GeBiSbTe4, sheet, +2% in-plane biaxial strain | PET-OMAD-S (machine-learned potential) (remark: without LO-TO splitting) | top zone-centre optical mode 168 cm⁻¹
AlOCl in #59, uniaxial strain ∥ [100]: -2% | PBE+D3(BJ) (remark: without LO-TO splitting) | top zone-centre optical mode 787 cm⁻¹
InBN2 in #156 | PET-OMat-S (machine-learned potential) (remark: without LO-TO splitting) | top zone-centre optical mode 1128 cm⁻¹
Al2MgO4 in #74 | r2SCAN+D4 (remark: without LO-TO splitting) | top zone-centre optical mode 780 cm⁻¹; vs measured: Al2MgO4 (cubic spinel, Fd-3m): highest zone-centre phonon = 768 cm⁻¹ (single crystal, confocal Raman)